First-principles data

Task: estimate the DFT-PBEsol result for PbSn4Se5 [C2/m] (+1.2% biaxial strain in the (001) plane).
Answer: calculated VBM–CBM gap 0.0 eV

Task: estimate the optB86b-vdW result for CrRhTe [Cmcm] (at 4 GPa).
Answer: calculated VBM–CBM gap 0.0 eV

Q: What does DFT-PBEsol give for MgCd4S3Se2 [C2/m]?
A: The calculated VBM–CBM gap is 0.0 eV.

Q: What does DFT-r2SCAN give for Cs2NaLi2Br5 [P-1]?
A: The effective mass of electrons is 0.41 m0.

Task: estimate the DFT-r2SCAN result for A15 V3Ni.
Answer: length of lattice vector a 4.641 Å, crystal density 7.027 g/cc, nearest-neighbor distance averaged over all atoms 2.389 Å, shortest Ni nearest-neighbour distance 2.594 Å and largest Ni–ligand distance in the first coordination shell 2.594 Å
Experimentally, it has a = 4.701 Å (cubic).

Q: What does DFT-PBEsol give for MnAl2Ga [P6_3/mmc] (spins up-up-down-down)?
A: The length of lattice vector a is 4.114 Å, the length of lattice vector c is 7.911 Å, the crystal density is 5.116 g/cc and the nearest-neighbor distance averaged over all atoms is 2.477 Å.

Q: What does DFT-HSE06 give for Zr3Ni4 [I4/mmm]?
A: The density of states N(E) averaged over approximately EF ± 0.2 eV is 0.477 states/eV per atom.

Task: estimate the r²SCAN+D3(BJ) result for TeAsBr [C2/m] (on the lattice of TeAsI).
Answer: directional harmonic mean hole mass ⟨1/mh*⟩⁻¹ 0.954 m0

Q: What does DFT-PBEsol give for CdGa4P4Se [R3m]?
A: The effective mass of electrons is 0.10 m0.

Q: What does rMGGAC give for CaTi2O4-type MgAl2O4?
A: The effective mass of electrons is 0.38 m0.

Task: estimate the evGW0@r²SCAN result for Cd5MgSTe5 [Pmm2].
Answer: calculated smallest valence-to-conduction band gap at the same k-point 1.939 eV and median energy of optical excitations 5.580 eV

Q: What does PET-OMat-S (machine-learned potential) give for Sc2Hf2Pd9Pt3 [C2/m]?
A: The VRH shear modulus G is 77.33 GPa, the Hill Young's modulus EH is 201.5 GPa, the energy per atom referenced to the I4/mmm atomic arrangement is -1.278 meV/atom, the isotropic Poisson ratio (VRH) is 0.303, the polycrystalline longitudinal sound velocity is 4.619 km/s and the S-wave velocity of the polycrystalline material is 2.457 km/s.

Task: estimate the HISS result for Ge3Sn2Se2Te3 [C2/m].
Answer: calculated VBM–CBM gap 0.2 eV

Q: What does DFT-HSE06 give for Na2VS2F [C2/m]?
A: The ΔEf is -1.9 eV atom⁻¹.

Task: estimate the r²SCAN+D3(BJ) result for BiTeF [P6_3mc].
Answer: C13 20.24 GPa, C33 36.75 GPa, C44 3.20 GPa and isotropic Poisson ratio (VRH) 0.361

Task: estimate the DFT-PBEsol result for Sr2Mn4Si3Ge [Amm2].
Answer: length of lattice vector a 5.642 Å, b-axis length 5.639 Å, length of lattice vector c 10.84 Å, crystal density 5.317 g/cc and nearest-neighbor distance averaged over all atoms 2.508 Å

Q: What does N12 give for YIrAl [P-62m]?
A: The V/N is 19 Å^3/atom.

Task: estimate the DFT-r2SCAN result for CuMnZrS4 [Imma].
Answer: length of lattice vector a 7.262 Å, b-axis length 7.298 Å, length of lattice vector c 10.16 Å, crystal density 4.171 g/cc and nearest-neighbor distance averaged over all atoms 2.353 Å

Task: estimate the DFT-HSE06 result for HfS2 [Pca2_1].
Answer: calculated smallest valence-to-conduction band gap at the same k-point 2.314 eV and directional harmonic mean hole mass ⟨1/mh*⟩⁻¹ 0.367 m0

Task: estimate the DFT-HSE06 result for Pb2CoNbO6 [Fm-3m] (remark: doubtful: two programs disagree under PBEsol).
Answer: calculated VBM–CBM gap 2.7 eV

Task: estimate the DFT-r2SCAN result for Y6As2SbBi3 [C2/m] (-3% uniaxial strain along [100]).
Answer: V/N 28 Å^3/atom

Q: What does TASK give for Eu4Sb2O [I4/mmm]?
A: The total magnetic moment per atom is 4.0 μB/atom.

Q: What does DFT-PBEsol give for Au3Ni4In2 [C2/m] (remark: without LO-TO splitting)?
A: The highest Γ-point phonon frequency is 214 cm⁻¹.

Q: What does DFT-PBEsol give for CrPt6Sn [P4/mmm] (on the lattice of CrRh6Sn)?
A: The density of states N(E) averaged over approximately EF ± 0.2 eV is 0.931 states/eV per atom, the spin polarization near EF is 58.68 % and the max. atomic spin moment ms is 2.497 μB.

Task: estimate the DFT-PBEsol result for PbMgSe2 [R-3m] (P-1 order with 50% unlike pairs).
Answer: energy per atom referenced to the C2/m atomic arrangement -17.86 meV/atom

Task: estimate the DFT (LDA) result for Ba3As2S8 [P-3m1] (+0.75% biaxial strain in the (0001) plane).
Answer: directional harmonic mean hole mass ⟨1/mh*⟩⁻¹ 0.774 m0

Q: What does DFT (LDA) give for K2MgCoH6 [P-3m1] (at 2.5 GPa)?
A: The density of states N(E) averaged over approximately EF ± 0.2 eV is 0.237 states/eV per atom.

Task: estimate the DFT-PBEsol result for In4Ga4SeSTe6 [Pm].
Answer: length of lattice vector a 7.183 Å, b-axis length 4.168 Å, length of lattice vector c 13.71 Å, crystal density 6.642 g/cc, nearest-neighbor distance averaged over all atoms 2.872 Å and lattice angle β of the conventional cell 100.3 deg

Q: What does DFT-r2SCAN give for AgGaTe2 [I-42d] (+1.5% biaxial strain in the (001) plane)?
A: The V/N is 31 Å^3/atom.
In experiments on unstrained AgGaTe2 (I-42d), the volume is 29.51 Å³/atom (diffraction).

Task: estimate the DFT-HSE06 result for Ag2HgGeSOTe2 [P1] (-0.5% biaxial strain in the (001) plane).
Answer: calculated VBM–CBM gap 0.3 eV

Q: What does DFT-PBEsol give for Cs2TeO2F4 [I4/mmm]?
A: The VRH shear modulus G is 5.84 GPa, the Hill Young's modulus EH is 15.87 GPa, the S-wave velocity of the polycrystalline material is 1.142 km/s and the Debye temperature ΘD from the average sound velocity is 139.5 K.

Task: estimate the PBEsol+D3 result for LiO2I [P4_2/ncm] (remark: without LO-TO splitting).
Answer: highest Γ-point phonon frequency 604 cm⁻¹